Compound & Case & Theory & Lowest optical phonon at the zone centre (negative if imaginary) [cm⁻¹] & Mean lattice thermal conductivity at 300 K [W/(m K)] & Lattice thermal conductivity across the c axis at 300 K [W/(m K)] & Lattice thermal conductivity along the c axis at 300 K [W/(m K)] & Mean lattice thermal conductivity at 300 K with a single isotope of each element [W/(m K)] & measured \\
\hline
2H-AlN & (0001) plane strained biaxially by -2% & DFT (PBEsol) & 224.5 & 363.1 & 374.9 & 339.4 & 363.6 & unstrained AlN (2H, P63mc): thermal conductivity = 2.85 W/(cm K); unstrained AlN (P63mc): thermal conductivity = 285 W/(m K) (295 K), thermal conductivity = 180 W/(m K) (substrate ceramic) \\